First-principles data

NaUO3 (Pnma) was studied in PBEsol, where its largest spin moment on one atom equals 0.840 μB. In the lab, it shows an ordered moment of 0.2 μB (for U, low-temperature neutron powder diffraction).
Within DD-r²SCANH, RbKMn2Cl6 (Cmmm) is found to have a largest spin moment on one atom of 4.637 μB.
CsGdS2 (R-3m) was studied in SCAN+rVV10, where its largest spin moment on one atom equals 6.852 μB.
Within HSE03, an ultrathin sheet of PuBr3-type neodymium bromide (1-layer) is found to have a largest spin moment on one atom of 2.852 μB.
Within r²SCAN+rVV10, Ca2CoCuN2 (Pmmm) is found to have a largest spin moment on one atom of 1.446 μB.
A (001) slab of holmium dodecaboride (HoB12) (Fm-3m) (7.4 Å thick layer) was studied in LDA+U+SOC, where its largest spin moment on one atom equals 3.805 μB and its largest orbital moment on one atom, in size equals 4.932 μB.
Within r²SCAN+D3(BJ)-ATM, the point defect Zn_Te^{0} (site 5 of 5) in Mg2Zn4SeTe5 (P3m1) (supercell size: 36 atoms) is found to have a largest spin moment on one atom of 0.218 μB.
Within r²SCAN+rVV10, a MnPbTeO6(11-20) slab (P312) (5.1 Å thick layer) (remark: not the ground state; doubtful: the result may have an error that comes from the set-up or the analysis) is found to have a largest spin moment on one atom of 2.371 μB.